Simulation summary

anti-La2O3-type Mg3N2, -3% (11-20) biaxial strain
functional: BLYP
directional harmonic mean hole mass ⟨1/m_h*⟩⁻¹: 0.464 mₑ
total energy per atom referenced to zero strain: 13.02 meV atom⁻¹
average in-plane stress (tensile positive): -6.018 GPa

NaBiTi2O6 (P4mm)
functional: HISS
calculated minimum direct band gap: 5.196 eV
isotropic shear modulus μ (Hill approximation): 38.58 GPa
Hill-averaged Young's modulus: 98.15 GPa
energy relative to the C2/c phase: -41.10 meV atom⁻¹
ν_H: 0.272
v_L (polycrystal): 4.686 km s⁻¹
experiment: Bi0.5Na0.5TiO3 (rhombohedral perovskite, R3c): band gap = 3.07 eV (powder, UV-vis absorption)

Y2CoPt (P4/mmm)
functional: DFT (r2SCAN)
net spin moment: 0.18 μ_B/atom

Hf3VO8 (P-4m2)
functional: SCAN
net spin moment: 0.08 μ_B/atom

K2NiF4-type Ca2GeO4 (I4/mmm)
functional: hybrid DFT (HSE06)
effective mass of electrons: 0.41 mₑ

Nb2MoIr (Fm-3m)
functional: DFT (r2SCAN)
lowest ω_opt(Γ) (< 0 if imaginary): 140.2 cm⁻¹

CCl4 (Cmc2_1)
functional: rev-vdW-DF2
effective mass of electrons: 2.36 mₑ

Sc3Ag2Si4 (C2/m)
functional: DFT-PBEsol
DOS within ~0.2 eV of E_F: 0.350 states/eV per atom

ReTi2S2Se4 (P3m1)
functional: DFT-PBEsol
DOS within ~0.2 eV of E_F: 0.382 states/eV per atom

CuInTe2 (I-42d), -0.75% uniaxial strain along [001]
functional: DFT-PBEsol
cell volume per atom: 29.5 A^3/atom
experiment: unstrained CuInTe2 (I-42d): volume = 29.33 Å³/atom (diffraction)

C6H16CoN10O8 (P-1)
functional: optPBE-vdW
net spin moment: 0.07 μ_B/atom

CsRbPdSe2 (Imm2)
functional: hybrid DFT (HSE06)
mass per unit volume: 5.100 g cm⁻³
average nearest-neighbor distance: 2.936 Å

Ba2Ni4Sn3Bi (P-4m2)
functional: HISS
DOS within ~0.2 eV of E_F: 0.323 states/eV per atom

TiTa2Mo (P4/mmm)
functional: PET-OMat-S (machine-learned potential)
cell volume per atom: 17.3 A^3/atom

CdHfF6 (P4/mmm), P4/mmm order with 33% unlike pairs
functional: DFT (r2SCAN)
cell volume per atom: 19.5 A^3/atom

ZnSe (P6_3mc), starting from P63mc structure 1
functional: DFT (r2SCAN)
cell volume per atom: 22.7 A^3/atom
experiment: ZnSe (F-43m): volume = 22.76 Å³/atom (diffraction)